Within DFT (PBE), a P-on-O substitution (P_O) (site 4 of 8) in orthorhombic Ti2ZrHfO8 (space group Pmm2, #25) (1 in 16) is found to have a lattice parameter along the a axis of 3.932 Å, a lattice parameter b of 3.799 Å, a c of 12.11 Å, an average distance from the dopant site to its 3 nearest neighbors of 2.704 Å and a change in average atomic volume of 15.42 %.
Within DFT (PBEsol), Li substituting for Mg in hcp Mg (space group P63/mmc) (1 in 36) (remark: doubtful: the k-mesh, or the interpolation on it, may be too coarse) is found to have a lattice parameter along the a axis of 3.181 Å and a c of 5.111 Å.
A P-on-O substitution (P_O) (site 3 of 3) in brownmillerite In2Sr2O5 (10% P) was studied in DFT (PBEsol), where its lattice parameter along the a axis equals 15.37 Å, its lattice parameter b equals 6.758 Å, its c equals 5.855 Å, its average distance from the dopant site to its 2 nearest neighbors equals 2.573 Å and its change in average atomic volume equals 9.905 %.
A Te-on-As substitution (Te_As) (site 1 of 4) in monoclinic ordered InP0.2As0.8 (space group Cm, #8) (1 in 12) was studied in DFT (PBEsol), where its lattice parameter along the a axis equals 7.515 Å, its lattice parameter b equals 4.340 Å, its c equals 17.57 Å, its average distance from the dopant site to its 4 nearest neighbors equals 2.882 Å and its change in average atomic volume equals 2.362 %.
Within DFT (PBE), tetragonal YSi2NbO8 (space group I-4m2, #119) is found to have a lattice parameter along the a axis of 6.734 Å and a c of 5.987 Å.
As measured, Cd2BaSb2 (P-3m1) has a = 4.77, c = 8.08 Å (single crystal, single-crystal X-ray diffraction). Within DFT (PBEsol), trigonal Cd2BaSb2 (space group P-3m1, #164) is found to have a lattice parameter along the a axis of 4.777 Å, a c of 7.995 Å, a density of 6.365 g/cm³, an average nearest-neighbor distance of 2.998 Å and a minimum interatomic distance of 2.880 Å.
A Ga-on-Ge substitution (Ga_Ge) in alpha-GeTe (space group R3m, #160) (1 in 16) was studied in DFT (PBEsol), where its lattice parameter along the a axis equals 4.142 Å, its c equals 10.43 Å, its average distance from the dopant site to its 3 nearest neighbors equals 2.867 Å and its change in average atomic volume equals -0.695 %.
In the lab, Zn2In2S5 (P63mc) shows a = 3.85, c = 30.85 Å (IIa, 300 K). Zn2In2S5 (space group P63mc) was studied in PBE+D3(BJ), where its lattice parameter along the a axis equals 3.872 Å, its c equals 30.25 Å, its density equals 4.403 g/cm³, its average nearest-neighbor distance equals 2.387 Å and its mean layer spacing equals 15.12 Å.
An I-on-S substitution (I_S) (site 3 of 4) in trigonal ordered In0.25Ga0.75S (space group P3m1, #156) (1 in 16) was studied in r2SCAN+D3(BJ), where its lattice parameter along the a axis equals 3.638 Å, its c equals 16.36 Å, its average distance from the dopant site to its 3 nearest neighbors equals 2.994 Å and its change in average atomic volume equals 3.144 %.
tetragonal Ga3As2Bi (space group I-4m2, #119) was studied in DFT (PBE), where its lattice parameter along the a axis equals 4.232 Å, its c equals 17.94 Å, its density equals 5.872 g/cm³, its average nearest-neighbor distance equals 2.563 Å and its minimum interatomic distance equals 2.532 Å.
TaNb2N3 (space group Amm2) was studied in DFT (PBE), where its lattice parameter along the a axis equals 2.888 Å, its lattice parameter b equals 2.958 Å and its c equals 15.37 Å.
Measurements on TiK2F6 (P-3m1) find a = 5.71, c = 4.65 Å (trigonal) and a density of 3.012 g/cm³ (trigonal). trigonal TiK2F6 (space group P-3m1, #164) was studied in r2SCAN meta-GGA, where its lattice parameter along the a axis equals 5.701 Å, its c equals 4.603 Å, its density equals 3.077 g/cm³, its average nearest-neighbor distance equals 2.076 Å and its minimum interatomic distance equals 1.873 Å.
A N-on-O substitution (N_O) (next to 2 Al and 1 Si) in monoclinic Al2Ga2SiO8 (space group Cm, #8) (12.5% N) was studied in r2SCAN meta-GGA, where its lattice parameter along the a axis equals 12.06 Å, its lattice parameter b equals 2.927 Å, its c equals 9.219 Å, its average distance from the dopant site to its 3 nearest neighbors equals 1.874 Å and its change in average atomic volume equals 2.227 %.
As measured, FeNi (tetrataenite, P4/mmm) has a density of 8.275 g/cm³ (calculated from cell). Within DFT (PBEsol), hexagonal FeNi (space group P-6m2, #187) is found to have a lattice parameter along the a axis of 2.476 Å, a c of 4.072 Å, a density of 8.796 g/cm³, an average nearest-neighbor distance of 2.476 Å and a minimum interatomic distance of 2.476 Å.
tetragonal SnHf2SiO8 (space group I-4m2, #119) was studied in DFT (PBEsol), where its lattice parameter along the a axis equals 6.681 Å, its c equals 6.361 Å, its density equals 7.390 g/cm³, its average nearest-neighbor distance equals 1.839 Å and its average distance from Si to its 4 nearest neighbors equals 1.653 Å.
Sn2S3Se (space group P3m1) was studied in PBE+D3(BJ), where its lattice parameter along the a axis equals 3.712 Å and its c equals 11.72 Å.